Task: estimate the DFT-r2SCAN result for the barium oxide BaO (space group F-43m, No. 216) (remark: without LO-TO splitting).
Answer: maximum zone-center phonon frequency (no LO-TO splitting) 263 cm⁻¹
Measurements on BaO (Fm-3m) find a highest zone-centre phonon of 146 cm⁻¹ (infrared TO mode).

Task: estimate the ωB97X result for the tin oxide Sn2O3 (space group P2_1/c, No. 14).
Answer: calculated VBM–CBM gap 6.63 eV

Task: estimate the r²SCAN+SOC result for intermetallic Ba2SrCa7Cd2 (space group I4mm, No. 107).
Answer: DOS within ~0.4 eV of EF 1.053 states/eV per atom

Q: What does DFT-r2SCAN give for the lithium barium phosphide LiBaP (space group P6_3/mmc, No. 194)?
A: The formation energy is -1.11 eV/atom.